Simulation summary

Q: What does OFR2 give for Ba2CaAu (space group Pmmn) (-0.8% biaxial strain in the (100) plane)?
A: The average DOS within approximately ±0.2 eV of the Fermi level is 1.207 states/eV per atom.

Q: What does r2SCAN give for Ba6 O8 Zr1 (space group Fm-3m) (sheared by +6.75% between the [110] and [001] axes)?
A: The strain energy is 12.00 meV atom⁻¹ and the tangential stress is 2.727 GPa.

Task: estimate the PET-OMat-S (machine-learned potential) result for Ga2 N4 Sc1 Y1 (space group Pmm2).
Answer: atomic volume 14.1 Å³ per atom

Task: estimate the PET-OMat-S (machine-learned potential) result for Al1 Co2 Ga1 Mn2 Pd2 (space group P-4m2).
Answer: atomic volume 13.3 Å³ per atom

Q: What does r2SCAN give for Ba1 Hf1 Na1 Nb1 O6 (space group F-43m) (remark: doubtful)?
A: The direction-averaged hole mass mh (harmonic mean) is 1.480 m_e.

Q: What does PET-MAD-S 1.6 (machine-learned potential) give for Pb1 S2 Sn4 Te3 (space group I4/mmm)?
A: The atomic volume is 30.3 Å³ per atom.

Task: estimate the PBEsol result for rock-salt zinc monoxide (under uniaxial strain of -0.75% in the [001] direction).
Answer: atomic volume 9.7 Å³ per atom
When unstrained ZnO (P63mc) is measured, the volume is 11.80 Å³/atom (diffraction).

Q: What does MACE-MPA-0 (machine-learned potential) give for Cu1 Hf1 P1 Si1 (space group P4/nmm)?
A: The compression modulus is 158 GPa.

Q: What does r2SCAN give for Li1 Rb1 Te2 Zn1 (space group I-4m2) (at the lattice parameters of KLiZnTe2)?
A: The effective mass of electrons is 0.20 m_e.

Task: estimate the HSE06 result for Au3 Bi4 La3 (space group I-43d).
Answer: atomic volume 27.8 Å³ per atom

Q: What does vdW-DF2 give for barium ozonide (BaO6) (space group C2/c)?
A: The average DOS within approximately ±0.4 eV of the Fermi level is 0.695 states/eV per atom.

Q: What does SevenNet-l3i5+D3(BJ) (machine-learned potential) give for C6H10O6 (space group C2) (at p = 6 GPa)?
A: The atomic volume is 7.0 Å³ per atom.
Experimentally, C6H10O6 (C2) at ambient pressure has a volume of 9.23 Å³/atom (296 K, diffraction).

Q: What does PBEsol+DMFT give for cobalt tribromide (CoBr3) (space group C2/m)?
A: The long-time d-shell moment in the paramagnet (maximum over sites) is 0.211 μB and the largest instantaneous d-electron local moment is 1.242 μB.

Q: What does PBEsol give for Ca3 O4 Pb1 (space group Pm-3m)?
A: The elastic tensor component C44 is 57.31 GPa, the Voigt-Reuss-Hill Poisson ratio ν_VRH is 0.261, the polycrystalline longitudinal elastic wave velocity vl is 5.926 km s⁻¹, the transverse elastic wave velocity in the polycrystal is 3.372 km s⁻¹ and the Debye temperature from elastic constants is 455.6 K.

Q: What does OFR2 give for Au1 Ni4 Ti1 (space group F-43m) (at p = 5 GPa)?
A: The average DOS within approximately ±0.2 eV of the Fermi level is 0.617 states/eV per atom.

Q: What does r2SCAN+rVV10 give for C3 S8 (space group P-1)?
A: The atomic volume is 20.3 Å³ per atom.
Measurements on C3 S8 (P-1) find a volume of 20.98 Å³/atom (diffraction).